cubic Li2S by GW (G₀W₀@PBE) → theoretical bandgap energy 5.00 eV
BAs (F-43m), on the lattice of BP by GW (G₀W₀@PBE) → theoretical minimum direct band gap 4.389 eV [expt.: unstrained BAs (zinc blende, F-43m): smallest direct gap = 4.12 eV (300 K, spectroscopic ellipsometry)]
B2 IrAl (Pm-3m), at 5 GPa by DFT-PBEsol (remark: without LO-TO splitting) → highest Γ-point phonon frequency 308 cm^-1
fluorite CdF2 (Fm-3m), P = 3 GPa by PBE0@PBE → theoretical bandgap energy 6.00 eV [expt.: CdF2 (Fm-3m) at ambient pressure: band gap = 8.0 eV (approximate)]
alpha-GaN, (0001) in-plane biaxial strain of -0.75% by GFN1-xTB (tight binding) → V/N 12.8 A^3/atom [expt.: unstrained GaN (P63mc): volume = 11.52 Å³/atom (diffraction)]
NaCl-type BaS by DFT-PBE → orientationally averaged effective hole mass (harmonic average) 0.535 m₀
cubic NbMo (Pm-3m) by optB88-vdW → V/N 16.8 A^3/atom
hexagonal Sc2Al (P6_3/mmc) by DFT-PBEsol (remark: without LO-TO splitting) → highest Γ-point phonon frequency 307 cm^-1
NaCl-type SrSe by DFT-PBEsol → isotropic average of the lattice thermal conductivity tensor at 300 K 15.22 W/(m·K), direction-averaged lattice contribution to the thermal conductivity at 300 K with every element isotopically pure 16.20 W/(m·K)
tetragonal Pt3Ga (I4/mcm) by LAK → theoretical bandgap energy 0.00 eV
3C-SiC (F-43m), at 8 GPa by DFT-PBE (remark: without LO-TO splitting) → highest Γ-point phonon frequency 806 cm^-1 [expt.: SiC (3C (zinc blende), F-43m) at ambient pressure: highest zone-centre phonon = 797.5 cm⁻¹ (292 K, FTIR reflectance)]
Li2Zn2PN (P-4m2) by DFT-PBEsol → ρ_calc 4.243 g/cm³, mean nearest-neighbour distance 2.230 Å, P–neighbour distance averaged over the 8 closest atoms 2.381 Å, N–neighbour distance averaged over the 8 closest atoms 2.212 Å
tetragonal TaNbMo (I4mm), with the lattice vectors of TaWMo by revPBE → DOS near EF (about ±0.2 eV) 0.820 states/eV per atom, average vF 5.730 10⁵ m/s
zinc-blende InP, (110) in-plane biaxial strain of -1% by DFT-PBEsol → ρ_calc 4.821 g/cm³, mean nearest-neighbour distance 2.532 Å, shortest bond length from P to its first coordination sphere 2.532 Å, distance from P to its farthest first-shell neighbor 2.541 Å, strain component in the direction normal to (110) 0.737 % [expt.: unstrained InP (F-43m): density = 4.79 g/cm³ (theoretical density)]
tetragonal ScInN2 (P4/mmm), P = 12 GPa by DFT-PBEsol → wavenumber of the lowest-lying optical phonon at the Brillouin zone centre (negative if imaginary) 158.3 cm^-1, isotropic average of the lattice thermal conductivity tensor at 300 K 28.27 W/(m·K), 300 K lattice thermal conductivity (LTC) transverse to the c axis 29.62 W/(m·K), lattice thermal conductivity κL along c at 300 K 25.55 W/(m·K), direction-averaged lattice contribution to the thermal conductivity at 300 K with every element isotopically pure 28.31 W/(m·K)
trigonal VNbCO (P3m1) by PET-MAD-S 1.6 (machine-learned potential) → V/N 10.1 A^3/atom
tetragonal YGaN2 (P-4m2) by PET-OMAD-S (machine-learned potential) → GH 30.54 GPa, aggregate Young's modulus Y (VRH) 85.23 GPa, single-crystal elastic constant C11 240.2 GPa, single-crystal elastic constant C12 70.98 GPa, single-crystal elastic constant C13 106.5 GPa, single-crystal elastic constant C33 177.5 GPa
trigonal PtCuAl (P3m1) by PET-OMat-S (machine-learned potential) → GH 48.48 GPa, aggregate Young's modulus Y (VRH) 130.7 GPa, single-crystal elastic constant C11 192.9 GPa, single-crystal elastic constant C12 110.0 GPa, single-crystal elastic constant C13 108.8 GPa, single-crystal elastic constant C33 265.1 GPa
cubic Mo6SiGe (Pm-3) by DFT-PBEsol → formation energy -0.28 eV atom⁻¹
trigonal CdZnTe2 (P3m1) by Stillinger-Weber (force field) → V/N 31.0 A^3/atom
CuPt-ordered In2PAs (R3m) by DFT-PBE → formation energy -0.25 eV atom⁻¹
beta1-Cu3Al (Fm-3m), +0.8% biaxial strain in the (001) plane by EAM (force field) → V/N 11.3 A^3/atom
tetragonal Ti2MoAl5 (P4/mmm) by DFT-PBEsol → electron-phonon resistivity at 300 K 43.1 μΩ·cm
Au2S (Pn-3m) by DFT-PBEsol (remark: without LO-TO splitting) → highest Γ-point phonon frequency 410 cm^-1